Computed values

PBE+D3(BJ) run on HfSeTe in P3m1, sheet, 2 layers finished: avg. NN distance rNN = 2.737 Å, thickness excluding van der Waals radii = 9.774 Å, average interlayer spacing = 6.394 Å
vdW-DF-cx run on FeB-type TiSi in Pnma, (100) surface, 6.5 Å film (remark: doubtful: it includes the strain energy of another functional's geometry) finished: surface energy per unit area = 2.73 J/m^2
LDA run on TiMg₂GeO₆ in R3, no. 146, neutral magnesium-site vacancy (site 2 of 2), 40-atom host supercell, chemical potentials taken from the elemental phases (remark: doubtful: it includes the strain energy of another functional's geometry) finished: formation enthalpy = 9.06 eV
SevenNet-l3i5+D3(BJ) (machine-learned potential) run on ordered In₀.₂₅Al₀.₇₅As₀.₇₅Sb₀.₂₅ in Cm, no. 8 finished: transverse wave speed cT in a polycrystalline solid = 2.378 km s⁻¹, Debye temperature from elastic constants = 268.3 K
PBEsol run on InGa2N3 in P3m1 finished: cell parameter a = 3.293 Å, unit cell dimension c = 16.23 Å
LDA run on MnCr2O4 in I41md finished: theoretical largest spacing between adjacent energy levels near the Fermi level = 0.909 eV, theoretical HOMO-LUMO gap = 0.909 eV; vs measured: MnCr2O4 (Fd-3m): band gap 2.5 eV (single crystal, 10 K, optical conductivity onset from reflectivity)
PET-OMAD-S (machine-learned potential) run on ordered Sn₂.₅Ge₀.₅N₄ in Pm, no. 6 (remark: doubtful: the cell and its end members may not have kept one structure) finished: E_mix (ref. Sn₃N₄ and Ge₃N₄, both P63/m) = 26.36 meV per atom
PBE+D3(BJ) run on AlAs, (110) film, about 14 Å thick finished: electron affinity χ = 4.41 eV
MACE-MPA-0 (machine-learned potential) run on RuNiCo₆Si₁₆ in Fm-3m, no. 225 finished: heat of formation = -0.44 eV atom⁻¹
PBEsol run on ZrCuSiAs in P4/nmm, Nb substituting for Zr, 1 in 8 finished: cell parameter a = 3.623 Å, unit cell dimension c = 9.520 Å, average of the 8 shortest interatomic distances from the doping site = 2.711 Å, relative change in volume per atom = -0.793 %
PBE run on TiAl2 in Cmmm, (100) surface, 3.9 Å film finished: avg. NN distance rNN = 2.779 Å, film thickness t from the outermost nuclear positions = 2.167 Å, smallest interatomic separation = 2.743 Å
LDA run on ordered In₀.₅Ga₀.₅P₀.₅As₀.₅ in R3m, no. 160, neutral gallium self-interstitial, supercell of 28 atoms finished: maximum host-atom displacement = 1.312 Å
LDA run on WMo2, (110) film, about 9 Å thick, with Ta for the outermost Mo finished: density of states within about 0.2 eV of the Fermi energy = 0.763 states/eV per atom
HSE06 run on AlBAs₂ in R3m, no. 160, (11-20) slab, 9.1-Å-thick slab finished: theoretical band gap Eg = 1.01 eV
LDA run on niobium monophosphide (NbP) in I4₁md, no. 109, (110) slab, 4.7-Å-thick slab finished: E_vac − EF = 4.96 eV
PBE run on ordered In₀.₅Ga₀.₅AlO₃ in R3, no. 146, neutral indium-site vacancy, supercell of 40 atoms finished: mean radial shift ⟨Δr⟩ of the defect's first neighbours (negative if inward) = 0.091 Å, maximum host-atom displacement = 0.249 Å
PBE+D3(BJ) run on ordered MoS₁.₅Se₀.₅ in P3m1, no. 156, neutral sulfur self-interstitial, supercell of 24 atoms finished: maximum host-atom displacement = 0.997 Å
r2SCAN run on chalcopyrite lithium indium ditelluride, neutral lithium-on-indium antisite, supercell of 32 atoms (remark: doubtful: the moment doesn't fit the electron count, so bands are partly filled on this k-mesh) finished: total magnetization of the cell = 0.788 μB, max. atomic spin moment ms = 0.065 μB
PBE run on GeSc₂Te₄ in I-4m2, no. 119, (100) slab, 8.9-Å-thick slab finished: surface energy per unit area = 0.22 J/m^2
PBE run on Ga2ScN3 in P63mc, Si substituting for N (next to 3 Ga and 1 Sc), 1 in 24 finished: cell parameter a = 3.336 Å, unit cell dimension c = 16.26 Å, average of the 4 shortest interatomic distances from the doping site = 2.405 Å, relative change in volume per atom = 2.765 %
BLYP+D3 run on La2GeBr2 in R-3m, sheet, 3 layers finished: theoretical minimum direct band gap = 0.505 eV
r2SCAN run on VTi₃Si₈ in C222, no. 21, substitutional tantalum on the titanium site (site 2 of 2), sublattice concentration 1/6 finished: density of states within about 0.4 eV of the Fermi energy = 0.288 states/eV per atom
HSE06 run on AlGa₂As₃ in P3m1, no. 156, (11-20) slab, 10.1-Å-thick slab finished: theoretical band gap Eg = 1.37 eV
LDA run on ordered AlTe₀.₅Se₀.₂₅S₀.₂₅ in P3m1, no. 156, neutral aluminum-site vacancy (site 1 of 4), supercell of 32 atoms (remark: doubtful) finished: total magnetization of the cell = 0.461 μB, max. atomic spin moment ms = 0.168 μB